Simulation summary

eta-manganese(II) nitride [I4/mmm, No. 139], under biaxial strain of +3% in the (001) plane
functional: PBEsol+SOC
near-Fermi-level density of states (DOS, window half-width ≈ 0.4 eV): 0.458 states/eV per atom
max. atomic spin moment ms: 3.354 μ_B
highest atom-resolved orbital moment mL in absolute value: 0.010 μ_B
expt.: unstrained Mn3N2 (I4/mmm): ordered moment = 3.4 μB (for Mn, 11 K, neutron powder diffraction)

Nb2 Ti1 [P6_3/mmc, No. 194]
functional: HSE06
near-Fermi-level density of states (DOS, window half-width ≈ 0.4 eV): 0.900 states/eV per atom
highest Γ-point phonon frequency of the simulation cell: 315.6 cm-1

Fe2 Rh1 V1 [I4/mmm, No. 139]
functional: MACE-MPA-0 (machine-learned potential)
remark: without LO-TO splitting
highest optical phonon frequency at Γ: 227 cm-1

Ti3Si4 [I4/mmm]
functional: HSE06
formation energy: -0.36 eV/atom

Gd3 O1 Zr1 [P-4m2, No. 115], -4.5% uniaxial deformation along [001]
functional: PBEsol
calculated band gap: 0.00 eV

Sc3PS2 [Immm]
functional: MS1
calculated band gap: 0.00 eV

C2 Ge1 Si9 [Pmm2, No. 25]
functional: MS0
remark: doubtful: it includes the strain energy of another functional's geometry
formation energy: 0.24 eV/atom

Ba1 F1 Sb1 Sr1 [P4/nmm, No. 129]
functional: r2SCANh
calculated direct gap Eg,dir: 1.739 eV

Ag3 Na1 S4 Ti1 [P-43m, No. 215]
functional: TASK
reciprocal of the direction-averaged inverse hole effective mass: 0.750 mₑ

Ba2ZnH6 [P-3m1], +1.2% biaxial strain in the (0001) plane
functional: PBEsol
total energy per atom referenced to zero strain: 1.304 meV atom⁻¹
mean in-plane stress (negative in compression): 1.339 GPa

Ga6 Sc1 Zr2 [P6/mmm, No. 191]
functional: PET-OMat-S (machine-learned potential)
remark: doubtful: it relaxed to a cell whose proportions differ from the given one's by over 8%
formation energy: -0.48 eV/atom

Al1 O3 Si1 [P-31m, No. 162]
functional: HSE06
calculated direct gap Eg,dir: 7.214 eV